DFT-PBEsol gives Mg$_{2}$Ni$_{3}$Ga (R$\bar{3}$m, #166) a mean density of states in a window of roughly ±0.4 eV centred on E$_{F}$ of 0.548 states/eV per atom.
DFT-PBEsol predicts that bcc Fe has a mean density of states in a window of roughly ±0.4 eV centred on E$_{F}$ of 0.929 states/eV per atom, an electron spin polarization in an energy window around E$_{F}$ of 35.76 % and a largest single-site spin moment (m$_{max}$) of 2.127 Bohr magnetons. When it is measured, the ordered moment is 2.2 μB (for Fe, neutron scattering).
AM05 gives hexagonal WC (P-6m2) a mean density of states in a window of roughly ±0.4 eV centred on E$_{F}$ of 0.153 states/eV per atom.
SCAN predicts that SrAlGe (P$\bar{6}$m2, #187) has a mean density of states in a window of roughly ±0.4 eV centred on E$_{F}$ of 0.372 states/eV per atom.
DFT-r2SCAN predicts that Cu3AsSe4 (Fmm2) has a mean density of states in a window of roughly ±0.4 eV centred on E$_{F}$ of 0.333 states/eV per atom.
DFT-PBE predicts that Al$_{\mathrm{Fe}}$ in filled skutterudite LaFe$_{4}$P$_{12}$ (12.5% Al substitution) (remark: doubtful) has a mean density of states in a window of roughly ±0.4 eV centred on E$_{F}$ of 0.149 states/eV per atom.
DFT-PBEsol gives PdTe2 (P-3m1) a mean density of states in a window of roughly ±0.4 eV centred on E$_{F}$ of 0.436 states/eV per atom.
WC gives HfZrMo4 (F-43m) a mean density of states in a window of roughly ±0.4 eV centred on E$_{F}$ of 0.593 states/eV per atom.
DFT-r2SCAN gives B$_{\mathrm{i}}$ (q = 0) in Mo$_{2}$CB (R$\bar{3}$m, #166) (calculated in a cell of 28 atoms) a mean density of states in a window of roughly ±0.4 eV centred on E$_{F}$ of 0.461 states/eV per atom.
DFT-PBEsol gives Cu$_{3}$SbSe$_{4}$ (I$\bar{4}$2m, #121) a mean density of states in a window of roughly ±0.4 eV centred on E$_{F}$ of 0.385 states/eV per atom.
DFT-PBEsol gives TiHfCN (R3m) a mean density of states in a window of roughly ±0.4 eV centred on E$_{F}$ of 0.301 states/eV per atom.
WC predicts that MoTaS2Se2 (P3m1) has a mean density of states in a window of roughly ±0.4 eV centred on E$_{F}$ of 0.355 states/eV per atom.